At the PBEsol+SOC level, a (010) thin film of ScZrZn₃ (around 13 Å in thickness, indices relative to the ordered structure's axes, outermost Sc exchanged for Lu) shows a work function of 2.9 eV.
According to DFT (r2SCAN), PbSnS2 in P1 has a computed gap between filled and empty levels of 0.000 eV.
At the PET-OMat-S (machine-learned potential) level, neutral Vac_Ni (site 1 of 4) in La₃Ni₈Sn in Cm, No. 8 (36-site supercell, all Δμ = 0 relative to the elemental phases) shows a formation energy of -0.1 eV.
At the DFT (r2SCAN) level, a (112̄0)-oriented surface of MoN₂ (molybdenum dinitride) in P6̄m2, No. 187 (11.5 Å thick) shows a work function of 3.3 eV.
At the PET-OMat-S (machine-learned potential) level, neutral Se_Hg in Tl₂HgSe₂ in P2₁/c, No. 14 (30-site supercell, all Δμ = 0 relative to the elemental phases) shows a formation energy of 1.2 eV.
At the r²SCAN+rVV10 level, neutral Vac_Fe in Ti₃FeS₆ in P3̄1c, No. 163 (supercell size: 40 atoms) shows a density of states within about 0.4 eV of the Fermi level of 0.429 states/eV per atom, a spin polarisation near the Fermi level of -32.47 %, a net spin moment of the cell of 11.7 μB and a largest spin moment on one atom of 3.468 μB.
At the hybrid DFT (HSE06) level, the (100) SrNiGe₃ surface in I4mm, No. 107 (4.3 Å thick) shows a work function of 3.9 eV.
According to DFT (PBEsol), TaRu2 in I41/amd (remark: without LO-TO splitting) has a highest zone-center phonon of 236 cm-1.
According to DSH, Zn substituting for Hg (site 2 of 2) in MgCdHgS3 in Cm (1 in 4) has a computed widest gap near the Fermi level of 2.647 eV and a computed gap between filled and empty levels of 2.647 eV.
According to DFT (r2SCAN), chalcopyrite silver aluminum sulfide in I4̄2d, No. 122 has a bulk modulus of 71 GPa.
At the MACE-MPA-0 (machine-learned potential) level, SrNbO₃ in R3̄c, No. 167 shows a volume of 13 Å³/atom. In the lab, SrNbO3 (Pnma) shows a volume of 13.07 Å³/atom (diffraction).
According to DFT (PBEsol), the (112̄0) RbBrF₂ surface in R3̄m, No. 166 (6.8 Å thick) has an ionization potential of 5.8 eV.
According to rVV10, a 2D form of AuAsTe in Pca2₁, No. 29 (2-layer stack) has an electron affinity of 4.5 eV.
At the r²SCAN+SOC level, Fr₃YLu₂S₆ in C2/m, No. 12 shows a formation energy of -2.1 eV/atom.
According to DFT-LDA, Hf3Fe2Ni in P4/mmm has a density of states within about 0.4 eV of the Fermi level of 0.832 states/eV per atom.
At the TASK level, a (101̄0) thin film of Zr₃CoNi₂Al₃ (thickness t ≈ 12 Å (ordered-cell indices)) shows a work function of 3.3 eV.
At the rVV10 level, a 2D form of Ni₂SeS₃ in P3̄m1, No. 164 (2-layer stack) shows a work function of 5.5 eV.
According to DFT (r2SCAN), Ti_Sc in ScPdNiGa in F4̄3m, No. 216 (1-in-8 replacement) has a substitution energy of 0.4 eV.
According to DFT (PBEsol), SrPdSi₃ in I4mm, No. 107 has a density of states within about 0.2 eV of the Fermi level of 0.324 states/eV per atom, a shear modulus (Hill average) of 47.01 GPa, a Young's modulus (Hill average) of 121.5 GPa, an elastic constant C11 of 143.9 GPa, an elastic constant C12 of 65.05 GPa and an elastic constant C13 of 75.50 GPa.
At the DFT (PBEsol) level, Sn_Ge in BaMg₂AgGe in I4mm, No. 107 (1-in-5 replacement) shows a density of states within about 0.4 eV of the Fermi level of 0.461 states/eV per atom.
According to HSE12s, Ag4SiO4 in P42/n has a computed smallest direct gap of 2.437 eV.
According to DFT (r2SCAN), Se substituting for C in MgC2 in P42/mnm (1 in 32) has a net spin moment of the cell of 2 μB and a largest spin moment on one atom of 0.744 μB.
According to PET-OMat-S (machine-learned potential), Ni₃Pt₅Si₄ in I4̄2m, No. 121 has a shear modulus (Hill average) of 45.45 GPa, a Young's modulus (Hill average) of 126.0 GPa, a highest zone-centre vibration of the computed cell of 418.3 cm⁻¹, a Poisson's ratio (Hill average) of 0.386, a longitudinal speed of sound in a polycrystal of 4.525 km/s and a transverse speed of sound in a polycrystal of 1.948 km/s.
According to HISS, neutral Ti_Ge in Ti₃Ge in Pm3̄n, No. 223 (supercell size: 32 atoms) has a density of states within about 0.4 eV of the Fermi level of 0.890 states/eV per atom.